formula & symmetry & system & expt. & theory & calculated minimum direct energy gap [eV] \\
\hline
orthorhombic GeZr$_{2}$O$_{6}$ & C222 & - & - & HSE06@PBE & 6.346 \\
tetragonal ordered Ba$_{0.5}$Sr$_{0.5}$F$_{2}$ & P4/mmm & under biaxial strain of -1% in the (100) plane & - & PBE+D3(BJ) & 6.619 \\
ZrSnN$_{2}$Cl$_{2}$ & - & nanosheet, biaxially strained in plane by +2% & - & DFT (PBE) & 1.582 \\
cubic KBr & Fm-3m & same cell size and shape as KI & unstrained KBr (Fm-3m): band gap = 7.6 eV & DFT (PBEsol) & 3.903 \\
w-BN & P63mc & +3% uniaxial strain along [0001], other dimensions held & BN (hexagonal (h-BN), P63/mmc): smallest direct gap = 6.45 eV (film, doped, 300 K, photocurrent excitation spectroscopy) & DFT (PBEsol) & 7.410 \\
GeSi4C5 & P3m1 & on the lattice of SnSi4C5 & - & GFN1-xTB (tight binding) & 3.075 \\
trigonal WMoS$_{3}$Se & P3m1 & - & - & HSE06@PBE & 1.388 \\
rhombohedral GaAlO$_{3}$ & R-3 & under biaxial strain of -0.8% in the (0001) plane & GaAlO3 (alloy, R-3c): band gap = 6.45 eV (film, XPS energy-loss onset) & DFT (PBE) & 4.066 \\